DFT results

With r2SCAN, we obtain for FeCoNi2 (Pmmm, No. 47) a net magnetization of 1.53 μ_B/atom.
In the lab, InN (F-43m) shows a highest zone-centre phonon of 457 cm⁻¹ (film, Raman scattering). Calculations on wurtzite indium(III) nitride (-2.25% biaxial strain parallel to (11-20), zero out-of-plane strain) with GFN1-xTB (tight binding) (remark: without LO-TO splitting) yield a top zone-centre optical mode of 454 cm-1.
With LDA, we obtain for SnSi2CGe2 (P3m1, No. 156) (pressure: 2 GPa) a D(E) averaged from about 0.2 eV below to about 0.2 eV above E_F of 0.297 states/eV per atom.
With rev-vdW-DF2, we obtain for MoSeTe (P-6m2, No. 187) (P-6m2 ordering, 7% unlike pairs) a formation energy per atom of -0.44 eV/atom.
Measurements on BaPt5 (P6/mmm) find a = 5.505, c = 4.342 Å (CaCu5 type, quenched high-temperature phase) and a density of 16.21 g/cm³ (CaCu5 type, X-ray density, X-ray powder diffraction). Calculations on BaPt5 (P6/mmm, No. 191) with PBEsol yield a cell length a of 5.532 Å, a unit cell dimension c of 4.297 Å, a crystallographic density D_x of 16.23 g/cm^3 and a mean distance to the closest neighbouring atom of 2.763 Å.
Calculations on ordered MoS0.5Se1.5 (P3m1, No. 156) (-1% (0001) biaxial strain) with PBE+D3(BJ) yield a harmonic mean of the directional hole effective masses of 0.971 m_0, an elastic strain energy of 2.849 meV per atom and an average in-plane stress (tensile positive) of -2.355 GPa.
Calculations on Mg2AsCl (R3m, No. 160) with PBEsol yield a formation energy per atom of -0.80 eV/atom.
Calculations on Zn5Ga (P-6m2, No. 187) (uniaxial strain ε = -1.5% along [1-100]) with WC (remark: doubtful) yield an elastic strain energy of 1.176 meV per atom.
With SevenNet-l3i5 (machine-learned potential), we obtain for IrAl (Pm-3m, No. 221) (same cell size and shape as CoAl) a bulk elastic modulus of 510 GPa.
With PBE, we obtain for TiSiC2 (P3m1) (remark: without LO-TO splitting) a top zone-centre optical mode of 714 cm-1.
With PBEsol, we obtain for TiCu3O4 (P2/m, No. 10) (pressure: 3 GPa) an average volume per atom of 11.0 Å3/atom.
Calculations on Sr2HfSnSe6 (P4/mmm, No. 123) (pressure: 2.5 GPa) with PBEsol yield a D(E) averaged from about 0.2 eV below to about 0.2 eV above E_F of 0.351 states/eV per atom.